Within hybrid DFT (HSE06), a neutral Cl vacancy in cesium uranyl chloride (C2/m, monoclinic) (36-atom simulation cell, with respect to the elemental phases) (remark: doubtful: it includes the strain energy of another functional's geometry) is found to have a ΔE<sub>f</sub> of 2.6 eV. Within OFR2, a neutral Al vacancy (next to 8 Al and 4 Mo) in Al<sub>12</sub>Mo<sub>2</sub>NbTi (I4/mmm, tetragonal) (32-atom simulation cell, with respect to the elemental phases) (remark: doubtful: it includes the strain energy of another functional's geometry) is found to have a ΔE<sub>f</sub> of 1.0 eV. Br substituting for F in CuRbFCl<sub>2</sub> (I4/mcm, tetragonal) (1 of 6 replaced) was studied in DFT (r2SCAN), where its density of states within about 0.4 eV of the Fermi energy equals 0.206 states/eV per atom. Within DFT (r2SCAN), O substituting for N (site 1 of 2) in Mn4ZnN3 (P63/mmc) (5.56% O) is found to have a cell length a of 2.947 Å, a lattice parameter c of 22.80 Å, an average bond length at the dopant site (6 nearest neighbors) of 2.140 Å and a change in average atomic volume of 0.435 %. Mo4Se2STe5 (Cm) was studied in r2SCAN+rVV10, where its hole effective mass (harmonic mean over directions) equals 1.384 m_0 and its ΔH<sub>mix</sub> relative to Mo<sub>4</sub>S<sub>3</sub>Te<sub>5</sub> (Cm) and Mo<sub>4</sub>Se<sub>3</sub>Te<sub>5</sub> (Cm) equals 2.014 meV per atom. B substituting for Si (site 1 of 4) in WMoSi4C6 (P3m1) (1 in 16) was studied in PET-OMAD-S (machine-learned potential), where its substitution energy E<sub>sub</sub> equals 1.6 eV. Rh<sub>2</sub>Ru (I4/mmm, tetragonal) was studied in hybrid DFT (HSE06), where its density of states within about 0.4 eV of the Fermi energy equals 0.746 states/eV per atom. A neutral vanadium antisite on the Ti site (site 1 of 3) in VTi<sub>3</sub>Hf<sub>2</sub>N<sub>6</sub> (Pm, monoclinic) (calculated in a cell of 24 atoms) was studied in DFT (r2SCAN) (remark: doubtful), where its density of states within about 0.4 eV of the Fermi energy equals 0.400 states/eV per atom, its net μ<sub>spin</sub> per cell equals 4.999 μB and its largest atomic spin magnetic moment equals 1.801 μB. Sn substituting for Ni in Ni<sub>2</sub>MgO<sub>4</sub> (Cmcm, orthorhombic) (1 of 12 replaced) was studied in DFT-PBEsol, where its density of states within about 0.4 eV of the Fermi energy equals 0.377 states/eV per atom, its spin polarisation in the vicinity of the Fermi level equals 2.64 %, its net μ<sub>spin</sub> per cell equals 8.354 μB and its largest atomic spin magnetic moment equals 0.894 μB. Within DFT (r2SCAN), Zn substituting for Cu in L10 CuAu (P4/mmm, tetragonal) (1 of 16 replaced) is found to have a density of states within about 0.4 eV of the Fermi energy of 0.276 states/eV per atom. Within BEEF-vdW, a neutral Pt vacancy in a sheet of NiPt<sub>3</sub>O<sub>8</sub> (calculated in a cell of 36 atoms) is found to have an ionization potential of 7.5 eV. In the lab, InNbO4 (P2/c) shows a volume of 11.96 Å³/atom (diffraction). InNbO4 (C2) was studied in DFT-PBEsol, where its volume per atom equals 12 A^3/atom. A neutral Ag vacancy (site 2 of 5) in Ag<sub>7</sub>Au<sub>5</sub> (Pmm2, orthorhombic) (calculated in a cell of 36 atoms) was studied in hybrid DFT (HSE06), where its density of states within about 0.4 eV of the Fermi energy equals 0.236 states/eV per atom. Within DFT (r2SCAN), a neutral O vacancy (site 2 of 4) in BiGdO<sub>3</sub> (Cm, monoclinic) (30-atom simulation cell, with respect to the elemental phases) is found to have a ΔE<sub>f</sub> of 4.5 eV. Within hybrid DFT (HSE06), Ru<sub>3</sub>Nb<sub>2</sub>Ti (10-10) (P-3m1, trigonal) (11.4-Å-thick slab) is found to have a vacuum work function of 3.8 eV. Zn<sub>8</sub>Cu<sub>3</sub>Ca<sub>3</sub> (C2/m, monoclinic) was studied in optB88-vdW, where its density of states within about 0.4 eV of the Fermi energy equals 0.423 states/eV per atom. trirutile zinc tantalate was studied in MACE-MPA-0+D3(BJ) (machine-learned potential), where its second-order elastic constant C<sub>44</sub> equals 79.30 GPa and its Poisson's ratio from the Hill-averaged bulk and shear moduli equals 0.307. Sc5AgS8 (F-43m) was studied in N12, where its volume per atom equals 21 A^3/atom. Within DFT (r2SCAN), Cu substituting for Cd in Cd2MnSbO6 (C2/m) (1 in 8) (remark: not the ground state; doubtful) is found to have a net μ<sub>spin</sub> per cell of 15 μB and a largest atomic spin magnetic moment of 3.451 μB. Within DFT (r2SCAN), Nb<sub>3</sub>As<sub>2</sub>P (010) (Imm2, orthorhombic) (10.2-Å-thick slab) is found to have a density of states within about 0.2 eV of the Fermi energy of 0.526 states/eV per atom. Within DFT-PBEsol, Sn substituting for Si (site 2 of 3) in CoSi4 (P3121) (1 in 24) is found to have a density of states within about 0.4 eV of the Fermi energy of 0.240 states/eV per atom. Within DFT-PBEsol, Pd<sub>3</sub>Mo (11-20) (R-3m, rhombohedral) (11.0-Å-thick slab) is found to have a computed bandgap energy of 0.0 eV. Sc substituting for Zr in Hf3Zr3FeBi2 (P31m) (1 in 9) was studied in DFT (r2SCAN), where its density of states within about 0.4 eV of the Fermi energy equals 0.728 states/eV per atom. In the lab, MoLa2O6 (I41/acd) shows an optical gap of 3.65 eV (at an unstated temperature, by reflection spectroscopy, on a powder). Within M05, Pt substituting for Mo in MoLa<sub>2</sub>O<sub>6</sub> (I4<sub>1</sub>/acd, tetragonal) (1 of 4 replaced) (remark: doubtful) is found to have a computed max. energy gap near E<sub>F</sub> of 2.299 eV.